Calculations on Li2HgSnSeTe3 [Cm] (+2.4% uniaxial strain along [010], other dimensions held) with evGW@r2SCAN yield a computed minimum vertical band gap of 1.474 eV.
Calculations on CdAlSbSe [R3m] with PBEsol yield a softest optical mode frequency at q = 0 (negative if unstable) of 41.32 cm-1.
With PET-MAD-S 1.6 (machine-learned potential), we obtain for Sr2Au [I4/mcm] an atomic volume of 35.9 Å³/atom.
With PBEsol, we obtain for Sr₂AuBiO₆ [C2/m] ((010) in-plane biaxial strain of +1.6%, no out-of-plane cell relaxation) (remark: without LO-TO splitting) a highest phonon wavenumber at q = 0 (without LO–TO splitting) of 637 cm-1.
With PBEsol, we obtain for Hf₂InN [P6₃/mmc] an atomic volume of 16.4 Å³/atom.
Calculations on La4N2Te3 [C2/c] (on the lattice of La4N2Se3) with optB88-vdW yield a computed minimum vertical band gap of 0.984 eV.
With HSE06, we obtain for L12 AuCu₃ [Pm-3m] a formation enthalpy of -0.07 eV atom⁻¹. Measurements on it find a formation enthalpy of -29 kJ/mol (320 K).
With HSE06, we obtain for Mg₃Zn₄O₇ [R3m] ((0001) biaxial strain, ε = +2%) a computed minimum vertical band gap of 2.948 eV.